ZnCN2 in R-3m, uniaxial strain ε = -1% along [1-100] by vdW-DF2 => volume 12 A^3/atom; vs observed: unstrained ZnCN2 (I-42d): volume = 13.16 Å³/atom (293 K, diffraction)
Pb2STe in C2/m by PBEsol => volume 29 A^3/atom
Hf3ZrSSe7 in Cm by r2SCAN+rVV10 => volume 25 A^3/atom
Pd2Ir in Pnma by PBEsol => volume 14 A^3/atom
AlLaSe2 in Cm, P = 6 GPa by HSE06 => volume 23 A^3/atom
Ta4Nb2C3 in P3m1 by r2SCAN => volume 14 A^3/atom
HgCd5O6 in C2/m, (001) biaxial strain, ε = +1.6% by PBEsol => volume 13 A^3/atom
Sr3LaRuZnO8 in Amm2, +0.8% biaxial strain in the (100) plane by r2SCAN => volume 14 A^3/atom
Y3Ga2N5 in C2/m by HSE06 => volume 13 A^3/atom
Zn3Sr3SeTeS4 in C2 by BEEF-vdW => volume 26 A^3/atom
AlAgGeS4 in I-4, uniaxial strain ε = -2% along [001] by r2SCAN => volume 23 A^3/atom
GaAl2InP3Sb in Pm by PBEsol => volume 24 A^3/atom
MoTi3Si4 in Pmmm by SOGGA => volume 14 A^3/atom
C24H22N2O4 in P-1, at 1.5 GPa by PBEsol+D3 => volume 8 A^3/atom; vs observed: C24H22N2O4 (P-1) at ambient pressure: volume = 9.49 Å³/atom (293 K, diffraction)
Ga2Au2Sr in P4/nmm by LDA => volume 20 A^3/atom
SnGe2Si5 in Pmm2 by r2SCAN => volume 22 A^3/atom
GaIn2Zr3 in P4/mmm, uniaxial strain ε = -0.75% along [100] by GAM => volume 21 A^3/atom
MgHF in I41md by HSE06 => volume 11 A^3/atom
In6AuAgTi8 in I4/mmm by PBEsol => volume 18 A^3/atom
Sr2PtAl in R3m by MS-PBEl => volume 35 A^3/atom
Al3Ga5As8 in Cm, P = 4 GPa by GFN1-xTB (tight binding) => volume 22 A^3/atom
PbTi4C2Se in P-6m2 by r2SCAN => volume 15 A^3/atom
AuIr3 in P4/mmm by OFR2 => volume 15 A^3/atom
Zn3Hg2MgSe6 in Pmm2 by PET-MAD-S 1.6 (machine-learned potential) => volume 26 A^3/atom